Simulation summary

formula & space group & system & functional & remark & result & lab value \\
\hline
Cu2InGaSe4 & I-42m & - & optB88-vdW & - & V/N 24 Å³ per atom & - \\
BaCuAs & P-6m2 & - & DFT-LDA & - & Voigt–Reuss–Hill shear modulus 38.85 GPa; E_VRH 97.16 GPa; C11 129.9 GPa; C12 44.67 GPa; C13 33.82 GPa; C33 104.8 GPa & - \\
ScHf4Ti & Amm2 & (100) plane strained biaxially by +1.2% & r²SCAN & - & lowest q = 0 optical phonon frequency ν_opt (minus sign if imaginary) 94.09 cm⁻¹ & - \\
Pt2B & P63/mmc & - & r²SCAN & - & V/N 13 Å³ per atom & - \\
Co2PdSn4 & R-3m & - & MACE-MPA-0 (machine-learned potential) & - & lowest q = 0 optical phonon frequency ν_opt (minus sign if imaginary) 80.34 cm⁻¹ & - \\
YAgGa & P63/mmc & - & GGA-PBEsol & - & crystallographic density Dx 7.225 g/cm3; mean nearest-neighbour (NN) spacing 2.784 angstrom; unit cell dimension a 4.522 angstrom; c 6.916 angstrom; average distance from the Ga site to its 10 nearest neighbors 3.008 angstrom & - \\
wurtzite CdS & P63mc & +2% uniaxial strain along [0001] & r2SCAN+D3(BJ)-ATM & without LO-TO splitting & top zone-centre optical mode 297 cm⁻¹ & CdS (F-43m): highest zone-centre phonon 246 cm⁻¹ (film, 4.1 nm, 100 K, in situ resonant Raman) \\
Zr3Pt3GeSi2 & Imm2 & - & GGA-PBEsol & - & ε(0) 20 & - \\
Hf4N4At3Br & Fmm2 & - & HSE06+D3(BJ) & - & V/N 23 Å³ per atom & - \\
RbLi2BiBr5Cl & P1 & - & r²SCAN & - & theoretical VBM–CBM gap 3.8 eV & - \\
SnSi2Ge3 & P3m1 & biaxially strained by -1.5% in the (0001) plane, cell otherwise fixed & GGA-PBEsol & - & average DOS within approximately ±0.2 eV of the Fermi level 0.119 states/eV per atom; energy relative to the unstrained structure 5.994 meV/atom; mean in-plane stress σ∥ (positive = tensile) -2.622 GPa & - \\
Ta2VC3 & P-3m1 & - & GGA-PBEsol & - & in-plane ρ0 × λ (⊥ c) 8.787 10⁻¹⁶ Ω m²; (ρλ)_c 9.030 10⁻¹⁶ Ω m²; Hill-averaged Poisson ratio 0.229; vL (polycrystal) 7.167 km/s; vt (polycrystal) 4.249 km/s; θD from elastic constants 644.9 K & - \\